First-principles data

According to HSE06+D3, Mg2TeSe [R3m] has a theoretical direct gap E_g^dir of 2.75 eV, a theoretical band gap including spin-orbit coupling of 2.45 eV, a crystal density of 3.73 g/cc and an energy relative to competing phases of 104 meV atom⁻¹.
At the r²SCAN level, C15 NbCo2 shows a volume per atom of 13 Å³ per atom. When it is measured, the volume is 12.95 Å³/atom (diffraction).
At the r²SCAN level, Cs2NaGdI6 [Fm-3m, #225] shows a G-modulus of 7 GPa and a tensile modulus of 19 GPa.
At the derived from a search for surface states (r2SCAN) level, hexagonal yttrium indium oxide [P63cm, #185] shows a semi-local surface gap normalised to the bulk value, E_g,surf/E_g,bulk of 94 %.